Computed values

* full-Heusler Ni₂ZrSn: PBE+D3 volume 15 Å³ per atom [observed: volume 15.38 Å³/atom (diffraction)]
* Mn₂ZnAs₂ [P3̄m1]: HSEsol spin moment of Mn 4.18 μB
* YCu [Pm3̄m]: BLYP energy of formation -0.4 eV per atom [observed: formation enthalpy -39 kJ/mol]
* NaV₂O₄ [C2/c]: r²SCAN theoretical band gap 0.2 eV
* Cs2HgSe2 [Pbam]: GGA-PBEsol energy of formation -0.9 eV per atom
* pentaniobium trisilicide [I4/mcm]: HSEsol volume 16 Å³ per atom [observed: volume 15.91 Å³/atom (diffraction)]
* tetragonal palladium sulfide: HSE energy of formation -0.5 eV per atom [observed: formation enthalpy -75 kJ/mol]
* dysprosium oxide [Ia3̄]: revPBE+D3 (remark: 4f levels left out) theoretical band gap 4.1 eV [observed: band gap 4.9 eV (optical edge)]
* carbon [Fd3̄m]: optB88-vdW TO phonon at Γ 1288 cm⁻¹, LO phonon at Γ 1288 cm⁻¹ [observed: zone-centre TO phonon 1332 cm⁻¹ (diamond, 12C isotope, Raman), zone-centre LO phonon 1332 cm⁻¹ (diamond)]
* antimony selenoiodide [Pnma]: r2SCAN+D4 lattice constant a 8.915 Å, lattice constant b 4.149 Å, lattice constant c 10.544 Å [observed: a = 8.708, b = 4.131, c = 10.422 Å (on the paper's own axes)]
* sillenite bismuth silicon oxide: r2SCAN+D4 isotropic shear modulus 34.4 GPa, isotropic Young's modulus 88.2 GPa, isotropic Poisson's ratio 0.282, elastic constant C11 138 GPa, elastic constant C12 32.4 GPa, elastic constant C13 32.4 GPa [observed: shear modulus 33 GPa, Young's modulus 84 GPa, Poisson's ratio 0.28, C11 128 GPa (295 K), C12 29.7 GPa (cubic, single crystal, 298 K)]
* dimolybdenum nitride [I4₁/amd]: revPBE+D3 lattice constant a 4.214 Å, lattice constant c 7.856 Å [observed: a = 4.2, c = 8 Å (diffraction)]
* CdCl2-type nickel iodide: r2SCAN+rVV10 cohesive energy 2.94 eV per atom [observed: cohesive energy 2.48 eV per atom (heats of formation)]
* Fe₃Al₂Si₄ [Cmcm]: PET-OMATPES (a learned potential that was trained on r2SCAN), at its own relaxed structure and not DFT's volume 12 Å³ per atom [observed: volume 12.81 Å³/atom (293 K, diffraction)]
* Ca(OH)2 [P-3m1]: vdW-DF3-opt2 (remark: without LO-TO splitting) top optical phonon 3625 cm⁻¹ [observed: highest zone-centre phonon 3645 cm⁻¹ (brucite type, powder, infrared spectroscopy)]
* ilmenite-type magnesium titanate: r²SCAN bulk modulus 181 GPa [observed: bulk modulus 161 GPa (single crystal, high-pressure single-crystal X-ray diffraction)]
* Mn₃Ta₂O₈ [I4₁/a]: vdW-DF2 theoretical least direct gap 1.56 eV
* KV₄O₁₀ [Cmcm]: r2SCAN0 spin moment of V 0.35 μB
* cadmium telluromolybdate [P4̄2₁m]: revPBE (remark: it relaxed far from the starting structure) volume 18 Å³ per atom [observed: volume 14.07 Å³/atom (293 K, diffraction)]
* Na₂In₂GeSe₆ [Cc]: GGA-PBEsol lattice constant a 12.614 Å, lattice constant b 8.227 Å, lattice constant c 12.787 Å, cell angle β 108.81 degrees
* strontium hexaboride [Pm3̄m]: r2SCAN0 energy of formation -0.5 eV per atom [observed: formation enthalpy -50.4 kcal/mol (298 K)]
* BeAl6O10 [P21/c]: vdW-DF-cx energy of formation -3.1 eV per atom [observed: BeAl6O10 (phase not stated): formation enthalpy -5619.1 kJ/mol, or -3.4258 eV/atom (298 K)]
* fcc lead: optB86b-vdW elastic constant C33 52.9 GPa, elastic constant C44 19.6 GPa, elastic constant C66 19.6 GPa [observed: C44 15 GPa (cubic, single crystal, 298 K, adiabatic)]
* CsCl-type LaAg [Pm-3m]: DFT-LDA volume 25 Å³ per atom [observed: volume 26.58 Å³/atom (diffraction)]
* wurtzstannite copper cadmium germanium sulfide: r2SCAN+rVV10 volume 20 Å³ per atom [observed: volume 19.85 Å³/atom (diffraction)]
* fluorite-type AuGa₂: HSEsol bulk modulus 96 GPa
* orthorhombic LaFeO3 [Pnma]: B3LYP lattice constant a 5.662 Å, lattice constant b 7.922 Å, lattice constant c 5.583 Å [observed: a = 5.565, b = 7.855, c = 5.556 Å (orthorhombic perovskite, Pnma setting, powder X-ray diffraction, on the paper's own axes)]
* BGO (bismuth germanate): r²SCAN cohesive energy 4.49 eV per atom
* fluorite uranium dioxide: revTPSS isotropic shear modulus 90.3 GPa, isotropic Young's modulus 236 GPa, isotropic Poisson's ratio 0.309, elastic constant C11 367 GPa, elastic constant C12 125 GPa, elastic constant C13 125 GPa [observed: shear modulus 83.41 GPa (fluorite, 296 K, Hill average of measured single-crystal constants, ultrasonic pulse), Young's modulus 200 GPa, Poisson's ratio 0.302 (fluorite, 298 K, sample density 10.37 g/cm3), C11 396 GPa (cubic, single crystal, 298 K), C12 118.7 GPa (298 K)]
* AlB2-type chromium diboride: SCAN energy of formation -0.3 eV per atom [observed: formation enthalpy -30 kcal/mol (hexagonal)]
* Cs₂Sb [Pnma]: LAK lattice constant a 16.602 Å, lattice constant b 6.530 Å, lattice constant c 11.368 Å [observed: a = 15.985, b = 6.319, c = 10.995 Å (diffraction, on the paper's own axes)]
* Ca₃Fe₂Si₃O₁₂ [Ia3̄d]: r2SCAN+rVV10 (remark: in its own antiferromagnetic order) net moment 0.0 μB per atom